Computed values

Calculations on zirconium tantalum tungsten carbide (ZrTa4W3C8) in R-3m with r2SCAN yield a volume of 11.0 Å³/atom.
Calculations on Rb3CrI5Cl in Amm2 (transition: Néel) with PBE+U linear response, Monte Carlo yield a Néel temperature by linear response of 64 K.
With r2SCAN, we obtain for intermetallic Mn3Al in P2_1 a largest atomic moment of 3.48 μB, a magnetisation of 0.00 T, a size of the spin polarisation at Fermi level of 0.0 % and a lead of parallel spins over the best other order of -103 meV per magnetic atom.
Calculations on Pb3WO5I2 in Cmcm with a Pourbaix diagram (r²SCAN, with tabulated energies of ions and oxides) yield a largest share of its atoms other than O and H that dissolve or leave as gas from pH 5 to 9 and from 0.6 to 1 V of 67 %, a volume of the solids with oxygen that it turns into where it is least stable from pH 5 to 9 and from 0.6 to 1 V, over its own of 0.4 and a largest driving force to decompose in water from pH 5 to 9 and from 0.6 to 1 V of 0.10 eV per atom.
Calculations on intermetallic LaRhIn in P-62m with r2SCAN yield a volume of 23.2 Å³/atom.
Calculations on Ag2TeS3 in P6_3cm with r²SCAN+rVV10 yield a density of 5.70 g/cm³, an energy above competing phases of 60 meV/atom and a cohesive energy of 3.04 eV/atom.
With HSE06, we obtain for thallium lead tantalum selenide (TlPb2TaSe5) in I4/mcm a computed least direct gap of 0.80 eV.
With r²SCAN+rVV10, we obtain for rubidium titanium nitride (Rb2TiN2) in Ibam a volume of 20.2 Å³/atom.
Calculations on TaNbS2Cl6 in P-1 (compare: mixture) with LDA yield a computed band gap in LDA of 1.50 eV.
With r2SCAN, we obtain for Li2MnN2H2 in Ibam a volume of 8.6 Å³/atom.
Calculations on CaPb2F6 in P-3 with r2SCAN yield a volume of 14.9 Å³/atom.
Calculations on SiOCl2 in C2/m with r²SCAN+D4 yield a net moment of 0.00 μB/atom.
Calculations on GdCu2In in Fm-3m with r2SCAN yield a bulk modulus of 92 GPa.
Calculations on Pb2MnSiO6 in P21 with r²SCAN+U yield a largest atomic moment of 2.55 μB, a magnetisation of 0.00 T and a lead of parallel spins over the best other order of -72 meV per magnetic atom.
With HSE06, we obtain for GeSiF8 in P-43m a computed band gap of 8.84 eV.
Calculations on cobalt iron chloride (CoFeCl6) in R3 with r²SCAN+U yield an energy of formation of -0.87 eV/atom.
Calculations on intermetallic Ce2Mn2Fe15 in R-3m with PBE yield a net moment of 1.43 μB/atom.
Calculations on TlLuF6 in Amm2 with optB86b-vdW yield a density of 8.65 g/cm³ and an energy above competing phases of 31 meV/atom.
Calculations on barium nickel sulfide (BaNiS2) in P4/nmm with PBE yield a density of 4.95 g/cm³, an energy above competing phases of 29 meV/atom, a cohesive energy of 4.42 eV/atom and a states at Fermi level of 0.35 per eV per atom. When it is measured, the density is 4.93 g/cm³ (tetragonal, single crystal, from cell volume, X-ray).
With r2SCAN, we obtain for intermetallic V2ReRh9 in R3m a shear modulus of 149.9 GPa and a Young's modulus of 384 GPa.
With r²SCAN+U+rVV10, we obtain for strontium vanadium oxide (Sr3VO5) in P4/mmm (remark: the magnetic order is undecided) a largest atomic moment of 0.81 μB, a magnetisation of 0.09 T, a size of the spin polarisation at Fermi level of 100 % and a lead of parallel spins over the best other order of 0.0 meV per magnetic atom.
With HSE06+D3, we obtain for BaICl in P6_3/mmc a computed least direct gap of 4.02 eV, a density of 4.83 g/cm³ and an energy above competing phases of 118 meV/atom. As measured, BaICl (Pnma) has a density of 4.6 g/cm³ (Eu-doped).
With r2SCAN, we obtain for cesium lithium silicide (CsLiSi2) in Fd-3m a volume of 30.4 Å³/atom.
With r²SCAN+D4, we obtain for PH3 in P213 a net moment of 0.00 μB/atom.